Crystal & Space group & Method & Remark & Result & lab value \\
\hline
Pt$_2$Si & P6$_3$/mmc, hexagonal & LAK & - & atomic volume 15.5 Å³ per atom & Pt2Si (I4/mmm): volume 15.49 Å³/atom (diffraction) \\
AlN & - & GW (G0W0 from LDA) & - & calculated E$_g$^dir 5.853 eV & band gap 6.2 eV (2H, 300 K) \\
PbCdTe$_2$ & Pmn2$_1$, orthorhombic & LDA & doubtful & hole effective mass m$_h$* harmonically averaged over directions 0.376 mₑ & - \\
BiVS4 & P2/m & MACE-MPA-0 (machine-learned potential) & doubtful: it includes the strain energy of another functional's geometry & ΔH$_f$ -0.36 eV per atom & - \\